First-principles data

HSE06@PBE predicts that the (0001) surface of alpha-quartz SiO2 in P3121 (9.1 Å film) has a calculated energy gap of 5.54 eV. When bulk SiO2 (quartz, P3121) is measured, the band gap is 9.0 eV (approximate).
HSE06@PBE gives a (010)-oriented Ge5Si surface in #44 (12.1 Å film, hydrogen-capped) a calculated energy gap of 1.24 eV.
DFT (r2SCAN) gives ZrSc5VTe2 in Amm2 a calculated energy gap of 0.00 eV.
DFT-PBE predicts that a (100) film of MgW (about 12 Å thick) has a calculated energy gap of 0.00 eV.
revPBE+D3(BJ) predicts that AsIn3PSb in #44 has a calculated energy gap of 0.00 eV.
PBE+D3(BJ) predicts that an atomically thin sheet of NbSe6Sn2 in #12 (2 layers) has a calculated energy gap of 0.00 eV.
DFT (LDA) gives a (110)-oriented chalcopyrite cadmium silicon arsenide surface in #122 (4.2 Å film) a calculated energy gap of 1.10 eV. In the lab, bulk CdSiAs2 (I-42d) shows a band gap of 1.6 eV.
DFT-PBE gives a (100)-oriented Ge2NiPd surface in #31 (7.0 Å film) a calculated energy gap of 0.00 eV.
DFT (LDA) predicts that a (110)-oriented hafnium titanate surface in #26 (10.7 Å film) has a calculated energy gap of 3.07 eV. When HfTiO4 (orthorhombic, Pbcn) is measured, the optical gap is 3.42 eV (film, annealed, indirect allowed transition, XPS Hf:Ti 0.38:0.62, optical absorption).
GLLB-SC predicts that a (10-10)-oriented wurtzite beryllium oxide surface in #186 (4.7 Å film) has a calculated energy gap of 10.23 eV. When bulk BeO (wurtzite, P63mc) is measured, the band gap is 10.63 eV (77 K, direct).
PBE0@PBE gives CdZnAl4O8 in F-43m a calculated energy gap of 5.70 eV.
DFT-PBEsol gives the (110) surface of HfSnS4 in Imma (5.1 Å film) a calculated energy gap of 1.10 eV.
HSE06@PBE gives a (010)-oriented tin monosulfide surface in #62 (8.0 Å film) a calculated energy gap of 1.67 eV. In the lab, bulk SnS (orthorhombic (GeS-type, Pnma)) shows a band gap of 1.09 eV (single crystal, 300 K, optical absorption).
DFT-PBEsol gives a (001)-oriented β-platinum(II) iodide surface in #14 (6.7 Å film) a calculated energy gap of 0.34 eV.
DFT-PBEsol predicts that a (010)-oriented GeNi2SiTi2 surface in #11 (3.7 Å film) has a calculated energy gap of 0.00 eV.
GW (G0W0@PBE) gives Al2Ga2Te2SeS in P3m1 a calculated energy gap of 1.32 eV.
HSE06@PBE gives a (0001) thin film of silicon nitride (about 7 Å thick, with P for the outermost N) a calculated energy gap of 2.76 eV.
PBE+D3(BJ) predicts that Ca3I8Pb in #164 has a calculated energy gap of 3.20 eV.
HSE06@PBE predicts that Ga2PSb in Pm has a calculated energy gap of 0.92 eV.
PBE0@PBE predicts that a sheet of BaSnF4 in P4/nmm (2 layers) has a calculated energy gap of 5.17 eV.
hybrid DFT (HSE06) predicts that a (110)-oriented AlGaN4Sc2 surface in #123 (10.8 Å film) has a calculated energy gap of 1.53 eV.
DFT-PBE gives a (11-20)-oriented omega-phase titanium surface (4.6 Å film) a calculated energy gap of 0.00 eV. Experimentally, bulk Ti (P63/mmc) has a band gap of 0 eV (a metal, no gap).
GLLB-SC gives Ga3SSe2 in #8 a calculated energy gap of 1.83 eV.
HSE06@PBE gives the (11-20) surface of MgZnO2 in P3m1 (4.9 Å film) a calculated energy gap of 3.87 eV. In the lab, Mg0.5Zn0.5O (alloy) shows a band gap of 4.5 eV (film, metastable solid solution).